Simulation summary

The Al$_\text{In}$ defect (site 2 of 5) in As$_{3}$GaIn$_{5}$P$_{3}$ [Pm] (on 1 of 10 sublattice sites) was studied in r2SCAN+rVV10, where its substitution energy equals -0.6 eV. An isolated sheet of BiGeTe$_{3}$ [P$\bar{3}$1m] (4L) was studied in HSE06+D3(BJ) (remark: doubtful), where its mean electron effective mass equals 0.10 m_e. Co$_{3}$FeNi$_{12}$ [P4/mmm] was studied in optPBE-vdW, where its density of states within about 0.4 eV of the Fermi level equals 1.305 states/eV per atom, its spin polarisation near the Fermi level equals -70.80 % and its largest spin moment on one atom equals 2.787 μB. Within rev-vdW-DF2, an isolated sheet of Br$_{6}$Ga$_{2}$Ra [R3] (1L) (remark: doubtful: it includes the strain energy of another functional's geometry) is found to have a formation energy of -1.4 eV/atom. Within PBEsol, a (10$\bar{1}$0) slab of CrGeTa (thickness ≈ 12 Å, indices referred to the ordered cell, Zr substituted for the outermost Ta) is found to have a mean distance to the nearest neighbour of 2.493 Å, a height between the outermost atoms of 10.42 Å and a distance from a replaced site to the nearest atom of the rest of the film of 2.670 Å. CoPdNi2 [P4/mmm] was studied in PBEsol, where its density of states within about 0.4 eV of the Fermi level equals 1.192 states/eV per atom, its spin polarisation near the Fermi level equals -58.78 % and its largest spin moment on one atom equals 1.815 μB. Within LDA, Pd7Au2 [P-31m] is found to have a density of states within about 0.4 eV of the Fermi level of 1.469 states/eV per atom. The As$_\text{P}$[0] defect (site 5 of 6) in Al$_{2}$AsGa$_{2}$P$_{3}$ [P1] (32-atom simulation cell, with respect to the elemental phases) was studied in LDA (remark: doubtful: it includes the strain energy of another functional's geometry), where its formation energy equals 0.2 eV. The Zr$_\text{Sc}$ defect (next to 8 Al) in AgAl$_{3}$Sc$_{4}$ [Pmmm] (on 1 of 16 sublattice sites) was studied in PBEsol, where its substitution energy equals 0.3 eV. alpha-MoB2 [P6/mmm] was studied in optB86b-vdW, where its density of states within about 0.2 eV of the Fermi level equals 0.500 states/eV per atom and its mean Fermi velocity equals 6.365 10⁵ m/s. moganite (silica) [C2/c] was studied in rigid-ion Morse (force field) (remark: doubtful), where its volume equals 12 Å³/atom. As measured, SiO2 (C2/c) has a volume of 12.67 Å³/atom (298 K, diffraction). An isolated sheet of S$_{6}$Sn$_{2}$Ti [R$\bar{3}$] (2L) was studied in HSE06+D3 (remark: doubtful: the cells may differ in a second way, such as a distortion that only some of them made, so their differences needn't come from the stated change), where its mean distance to the nearest neighbour equals 2.460 Å. The (001) surface of ScVO3 [Pnma] (10.0 Å film) was studied in MACE-MPA-0 (machine-learned potential), where its surface energy equals 1.5 J/m2. Within TM, FePd$_{4}$Ru$_{3}$Sc$_{8}$ [I4/mmm] (remark: doubtful: it includes the strain energy of another functional's geometry) is found to have a formation energy of -0.7 eV/atom. K$_{2}$Pt [Fm$\bar{3}$m] was studied in HSE06, where its lattice constant a equals 7.662 Å, its density equals 4.035 g/cm³, its mean distance to the nearest neighbour equals 3.318 Å and its shortest distance between two atoms equals 3.318 Å. The Li$_\text{Ge}$ defect in GeS$_{2}$ (germanium disulfide) [P4$_{2}$/nmc] (on 1 of 8 sublattice sites) was studied in r2SCAN+D3(BJ), where its calculated widest gap near the Fermi level equals 1.357 eV and its calculated gap between filled and empty levels equals 0.000 eV. In experiments on undoped GeS2 (phase not stated), the band gap is 3.4 eV. Ir substituting for Ti in cubic SrTiO3 [Pm-3m] (1 in 8) was studied in HSE06 (remark: doubtful), where its calculated widest gap near the Fermi level equals 0.892 eV. In experiments on undoped SrTiO3 (Pm-3m), the band gap is 3.2 eV (298 K). Ag$_{3}$KS$_{4}$Zr [P$\bar{4}$3m] was studied in r²SCAN, where its Poisson's ratio (Hill average) equals 0.414, its longitudinal speed of sound in a polycrystal equals 3.306 km/s, its transverse speed of sound in a polycrystal equals 1.264 km/s and its elastic Debye temperature equals 141.7 K. Bi$_{2}$F$_{8}$Ni [C2/m] was studied in LDA+U (remark: not the ground state), where its net magnetic moment equals 0.2 μB/atom. A (100) slab of Cu$_{2}$Nb [I4/mmm] (4.1 Å thick layer) was studied in LDA, where its density of states within about 0.2 eV of the Fermi level equals 0.943 states/eV per atom. The Pt$_\text{Nb}$[0] defect in Nb$_{2}$NiPt [P4/mmm] (32 atoms per supercell) was studied in BEEF-vdW, where its density of states within about 0.4 eV of the Fermi level equals 0.778 states/eV per atom. Re substituting for Si in HfSiO4 [I41/amd] (25% Re) was studied in WC, where its net spin moment of the cell equals 3 μB and its largest spin moment on one atom equals 1.974 μB. Within MACE-MPA-0 (machine-learned potential), ordered Ta$_{0.25}$Nb$_{0.75}$Ni$_{3}$ [Immm] is found to have a bulk modulus of 225 GPa. The (100) surface of ScInCrF6 [C2] (8.7 Å film) was studied in r2SCAN+rVV10, where its electron affinity equals 3.0 eV. Within HSEsol, a (11$\bar{2}$0) slab of AgAl$_{7}$ [R$\bar{3}$m] (7.2 Å thick layer) is found to have a work function of 4.1 eV. A (010) slab of Pb$_{3}$S$_{4}$Sn [C2/m] (4.1 Å thick layer) was studied in r2SCAN+SOC, where its electron affinity equals 3.4 eV. Within PBEsol, the C$_\text{i}$[0] defect in Rh$_{6}$VW [P$\bar{6}$m2] (24-atom simulation cell, with respect to the elemental phases) is found to have a formation energy of 1.7 eV. Within r²SCAN, a (010) slab of Hg$_{2}$MgSe$_{3}$ [Imm2] (12.9 Å thick layer) is found to have a surface energy of 0.2 J/m2. Within optB88-vdW, Ti3Te [Pm-3n] is found to have a formation energy of -0.3 eV/atom. The (001) surface of Ca2LaSbO6 [P21/c] (8.2 Å film) was studied in PBEsol+D3 (remark: doubtful: the cells may differ in a second way, such as a distortion that only some of them made, so their differences needn't come from the stated change), where its calculated band gap equals 3.2 eV. The Fe$_\text{Ga}$[0] defect in Al$_{4}$Fe$_{4}$Ga$_{4}$Sc [I4/mmm] (26 atoms per supercell) was studied in vdW-DF-C09, where its density of states within about 0.4 eV of the Fermi level equals 0.642 states/eV per atom, its spin polarisation near the Fermi level equals -24.42 %, its net spin moment of the cell equals 12.82 μB and its largest spin moment on one atom equals 2.385 μB. The Zn$_\text{Cu}$ defect (next to 8 Cu and 4 Rh) in Cu$_{5}$Rh$_{2}$ [P$\bar{1}$] (on 1 of 20 sublattice sites) was studied in r²SCAN, where its density of states within about 0.4 eV of the Fermi level equals 0.877 states/eV per atom.